Computed values

According to HSE06+D3(BJ), C2H5Cl (P21/c) (at 1 GPa) has a volume of 9.6 Å³ per atom. Experimentally, C2H5Cl (P21/c) at ambient pressure has a volume of 10.85 Å³/atom (100 K, diffraction).
According to r2SCAN+rVV10, SnHgSe2 (P3m1) has a volume of 30.8 Å³ per atom.
At the Stillinger-Weber (force field) level, CdHg5Te6 (P3m1) shows a volume of 33.7 Å³ per atom.
According to r2SCAN+SOC, Sr4CaZn (P4/mmm) (-2.4% biaxial strain in the (001) plane) has a volume of 43.2 Å³ per atom.
According to EAM (force field), Cu3Al5 (C2/m) (at 16 GPa) has a volume of 12.3 Å³ per atom.
According to PET-OMat-S (machine-learned potential), Y2Cr3Al (R-3m) has a volume of 18.6 Å³ per atom.
At the CHGNet 0.3.0 (machine-learned potential) level, NiAg2CuO4 (P2/m) (-0.5% biaxial strain in the (001) plane) shows a volume of 12.2 Å³ per atom.
According to PET-OMat-S (machine-learned potential), CsAgS3 (C2/c) (-1% biaxial strain in the (001) plane) has a volume of 30.5 Å³ per atom.
According to DFT-LDA, IrS2 (R-3m) has a volume of 17.6 Å³ per atom. Measurements on IrS2 (Pnma) find a volume of 16.54 Å³/atom (diffraction).
According to HSE, BaSrZrS4 (I4mm) has a volume of 26.9 Å³ per atom.
According to r²SCAN, SrWO3 (Pm-3m) has a volume of 12.7 Å³ per atom.
At the r2SCAN+rVV10 level, C14 TiCr2 shows a volume of 13.2 Å³ per atom. Measurements on it find a volume of 14.05 Å³/atom (diffraction).
According to r²SCAN, In2AsSb (Pmc2_1) has a volume of 31.8 Å³ per atom.
At the rev-vdW-DF2 level, HfZrO6 (Pm) shows a volume of 11.6 Å³ per atom.
At the GGA-PBEsol level, PbSnZn2Te4 (R3m) shows a volume of 27.1 Å³ per atom.
According to PET-OMAD-S (machine-learned potential), Sn2Ge2C3 (R3m) has a volume of 15.9 Å³ per atom.
According to HSE, LiOsCl6 (R-3) has a volume of 23.9 Å³ per atom.
At the r²SCAN level, ZnSe (P4_2/mnm) (+0.75% biaxial strain in the (100) plane) shows a volume of 24.1 Å³ per atom. Experiment gives unstrained ZnSe (F-43m) a volume of 22.55 Å³/atom (diffraction).
According to r²SCAN, Sr2AgO2Cl (R-3m) has a volume of 22.3 Å³ per atom.
According to r²SCAN, CoRh2Pd2 (I4/mmm) has a volume of 13.9 Å³ per atom.
According to r2SCAN+SOC, Ti4TaC5 (I4/m) (at 5 GPa) has a volume of 10.2 Å³ per atom.
At the r²SCAN level, Pb3Zn4S5Se2 (R3m) shows a volume of 25.8 Å³ per atom.
According to PET-OMAD-S (machine-learned potential), CsCl-type RhIn (Pm-3m) (+3% biaxial strain in the (001) plane) has a volume of 16.6 Å³ per atom. Measurements on unstrained RhIn (Pm-3m) find a volume of 16.32 Å³/atom (diffraction).
At the r2SCAN+D3(BJ) level, Se (P2_1) shows a volume of 28.4 Å³ per atom. When Se (P21/c) is measured, the volume is 29.81 Å³/atom (299 K, diffraction).